DFT results

When Mn3ZnS2Te2 [Pm] is calculated with BLYP+U, the maximum local spin moment is 4.556 μB.
When FeC<sub>2</sub>N<sub>2</sub>S<sub>2</sub> [C2/m] (uniaxial strain ε = -0.75% along [100]) is calculated with HISS (remark: not the ground state), the maximum local spin moment is 3.489 μB. As measured, unstrained FeC2N2S2 (C2/m) has an ordered moment of 4.95 μB (for Fe, 10 K, neutron powder diffraction).
When EuAgTeF [P4/nmm] is calculated with PBEsol+SOC, the maximum local spin moment is 6.604 μB and the maximum magnitude of the site-projected orbital moment is 0.094 μB.
We ran HSE06 on Ca<sub>2</sub>HfVN<sub>4</sub> [P2/m] (at the lattice parameters of Ca<sub>2</sub>HfTaN<sub>4</sub>) and found that its maximum local spin moment is 0.946 μB.
When YbNi<sub>4</sub>Zn [F-43m] is calculated with LDA (remark: 4f moments left out), the maximum local spin moment is 0.000 μB.
When OsHCl<sub>6</sub> [C2/m] (external pressure of 2 GPa) is calculated with HSE06, the maximum local spin moment is 1.749 μB.
When LiRuF<sub>6</sub> [P312] (under biaxial strain of +3% in the (11-20) plane, other dimensions fixed) is calculated with BLYP, the maximum local spin moment is 2.060 μB.
When CrGaV2O8 [C2/m] is calculated with PBEsol+SOC, the maximum local spin moment is 2.709 μB and the maximum magnitude of the site-projected orbital moment is 0.036 μB.
We ran GAM on CdI2-type vanadium diiodide (uniaxial strain ε = -3% along [1-100]) and found that its maximum local spin moment is 2.798 μB.
We ran BEEF-vdW on triclinic copper tungstate [P-1] (remark: not the ground state) and found that its maximum local spin moment is 0.617 μB. When it is measured, the ordered moment is 0.67 μB (for Cu).
We ran LDA on MoF5 [C2/c] and found that its maximum local spin moment is 0.708 μB.
When YCrO3 [R-3c] (on the lattice of LaCrO3) is calculated with SCAN+rVV10, the maximum local spin moment is 2.805 μB. As measured, unstrained YCrO3 (orthorhombic perovskite, Pnma) has an ordered moment of 3 μB (for Cr, neutron diffraction).
When Cu<sub>2</sub>MoBr<sub>6</sub> [R-3] (+1.2% equibiaxial strain in (0001)) is calculated with HSE06+D3(BJ), the maximum local spin moment is 1.674 μB, the energy difference ΔE with respect to the unstrained lattice is 1.602 meV atom⁻¹ and the mean in-plane stress (negative in compression) is 0.843 GPa.
When copper metavanadate [P-1] is calculated with SCAN+rVV10, the maximum local spin moment is 0.683 μB. When it is measured, the ordered moment is 0.72 μB (triclinic, for Cu, 0 K, powder neutron diffraction with NMR extrapolation).
When KLu<sub>2</sub>FeO<sub>6</sub> [R-3] is calculated with TASK, the maximum local spin moment is 2.871 μB.
When chromium(II) diphosphate [C2/m] is calculated with optB88-vdW+U+SOC (remark: not the ground state), the maximum local spin moment is 3.746 μB and the maximum magnitude of the site-projected orbital moment is 0.014 μB.